Computed values

compound & symmetry & theory & remark & volume [Å³/atom] & experiment \\
\hline
Heusler DyAg2In & - & rMS-RPBEl & - & 21.4 & volume = 20.62 Å³/atom (diffraction) \\
tetragonal NbNi$_4$Al$_5$ & P4/mmm & GGA-PBEsol & - & 12.6 & - \\
cubic La$_4$As$_3$N & Pm-3m & r²SCAN & - & 27.3 & - \\
monoclinic PtAg$_3$ & C2/m & r²SCAN & - & 16.6 & - \\
tetragonal Cd$_2$Hg$_2$ZnS$_5$ & I-4m2 & GGA-PBEsol & - & 23.7 & - \\
orthorhombic ZrFe$_2$Al & Immm & HSE & doubtful: the cells may be in different spin or electronic states, so their differences needn't come from the stated change & 15.7 & - \\
L10 VPt & - & r2SCAN+SOC & - & 14.0 & volume = 14.08 Å³/atom (diffraction) \\
rhombohedral La$_8$Co$_3$Pd & R-3m & SOGGA & - & 27.5 & - \\
monoclinic ZrReS$_4$ & C2/m & rVV10 & - & 20.6 & - \\
ZnHgGe2P3As & P1 & GGA-PBEsol & - & 21.6 & - \\
orthorhombic CuTlTe$_2$ & Fdd2 & GGA-PBEsol & - & 30.7 & - \\
monoclinic TaTi$_2$W$_4$Cr & C2/m & GGA-PBEsol & - & 15.3 & - \\
monoclinic RbMn$_5$S$_8$ & C2/m & SevenNet-l3i5 (machine-learned potential) & - & 18.4 & - \\
La2PtSi & P21/m & PET-OMAD-S (machine-learned potential) & - & 25.0 & - \\
orthorhombic BaSiO$_3$ & - & r²SCAN & - & 16.1 & - \\
monoclinic MgV$_2$Cl$_6$ & C2/m & MACE-MPA-0+D3(BJ) (machine-learned potential) & not the ground state & 21.3 & - \\
CdZn4Se4Te & I-4m2 & GGA-PBEsol & - & 24.6 & - \\
orthorhombic AgInBi & Immm & r2SCAN+D4 & - & 24.6 & - \\
PdAu5InSb & Amm2 & MS1 & - & 17.9 & - \\
cubic Hf$_6$InGaN & F-43m & rMS-RPBEl & - & 18.8 & - \\
BaAgPb & Cmcm & GGA-PBEsol & - & 31.8 & - \\
tetragonal Sc$_5$SiTe$_4$ & I4/m & GGA-PBEsol & - & 23.6 & - \\
rhombohedral PbSnTe$_2$ & R3m & GGA-PBEsol & - & 32.9 & - \\
Nb7Ru & I4/mmm & PET-OMat-S (machine-learned potential) & - & 17.7 & - \\
VNi2Ga & Fm-3m & GGA-PBEsol & - & 11.7 & volume = 12.23 Å³/atom (diffraction) \\
ScSiTe3 & P-31m & rev-vdW-DF2 & - & 30.2 & - \\
InAl2GaAs2P2 & Pmm2 & r²SCAN & - & 22.8 & - \\
monoclinic BaSr$_2$Fe$_2$Si$_4$O$_{14}$ & C2 & r²SCAN & - & 12.8 & - \\
orthorhombic CuMoO$_4$ & Cmcm & GGA-PBEsol & - & 12.7 & CuMoO4 (P-1): volume = 12.68 Å³/atom (diffraction) \\
trigonal Ni$_2$AuCuSn$_4$ & P-3m1 & r²SCAN & - & 18.6 & - \\
Hf2CoNiSi4 & Pm & r²SCAN & - & 13.7 & - \\
Mg3CdSe4 & P-43m & LDA & - & 26.3 & - \\